{"compound": "Bi2S3", "space_group": "C2/m", "method": "r2SCAN+rVV10", "ΔH_f [eV per atom]": -0.49, "expt.": "Bi2S3 (Pnma): formation enthalpy = -143.1 kJ/mol, or -0.2966 eV/atom (298 K, tabulated standard enthalpy of formation)"}